Simulation summary

compound; space group; expt.; method; formation energy [eV atom⁻¹]
HfLi₂S₃; C2/m, monoclinic; -; r2SCAN+rVV10; -1.75
MnPRh₂; Fm3̄m, cubic; -; r2SCAN meta-GGA; -0.41
BaDyLaMgS₃Se₂; Cmc2₁, orthorhombic; -; DFT (PBE); -1.93
BLuPt₂; P6₂22, hexagonal; -; DFT (PBE); -0.98
CeIrPb; P6̄2m, hexagonal; -; r2SCAN meta-GGA; -0.68
BCoMo; Pnma, orthorhombic; -; DFT (PBEsol); -0.51
CaHgO2; R-3m; -; r2SCANh; -1.91
Cr₂S₄Ti; Cm, monoclinic; -; r2SCAN meta-GGA; -1.21
CsCuTe₂; Pmmm, orthorhombic; -; r2SCAN meta-GGA; -0.57
CoMnO₅Sr₂; Ima2, orthorhombic; -; r2SCAN+U; -2.37
stannite-type Cu₂MnS₄Sn; -; -; r2SCAN meta-GGA; -0.60
CsTl4F5; C2/m; -; r2SCAN meta-GGA; -2.02
FeSc3O6; R32; -; r2SCAN+U; -3.33
LaNiSb; P6₃/mmc, hexagonal; -; DFT (PBE); -0.88
AuITe₂; Pmma, orthorhombic; -; r2SCAN+D4; -0.12
Cs2CdCoO4; I-4; -; r2SCAN meta-GGA; -1.35
La₂O₄Yb; R3̄m, rhombohedral; -; DFT (PBE); -3.15
CuGaO₅P; C2/m, monoclinic; -; r2SCAN meta-GGA; -1.90
C₃Na₂O₇; P1̄, triclinic; -; DFT (PBEsol); -1.53
Li₃Mg₅PbSb₃; R3m, rhombohedral; -; r2SCAN+rVV10; -0.54
Cs₂F₅LiMo; P4/mmm, tetragonal; -; r2SCAN+U; -2.74
Al₄Ge₂NiY; R3̄m, rhombohedral; -; DFT (PBE); -0.50
LuSnGe; Cmcm; -; r2SCAN meta-GGA; -0.56
NaGaH4; Cmcm; -; r2SCAN meta-GGA; -0.17
CuAuIBr; Cmme; -; r2SCAN+D3; -0.13
AgAs₂LiMn₂; P4/nmm, tetragonal; -; r2SCAN meta-GGA; -0.47
γ-Fe₂O₆W; -; -; r2SCAN+U; -1.91
Cs₃H₅Pd; P4/mbm, tetragonal; -; r2SCAN meta-GGA; -0.33
wurtzite GaP; P6₃mc, hexagonal; GaP (F-43m): formation enthalpy = -103 kJ/mol (from red phosphorus, at 298 K, by solution calorimetry in liquid tin); r2SCAN meta-GGA; -0.52
LuNaO₂; Fd3̄m, cubic; -; r2SCAN+rVV10; -3.11
Ca₂O₈Pt₃; R3̄m, rhombohedral; -; HSE06 hybrid DFT; -1.41
Ca₂HgO₆Te; P1̄, triclinic; -; r2SCAN meta-GGA; -1.96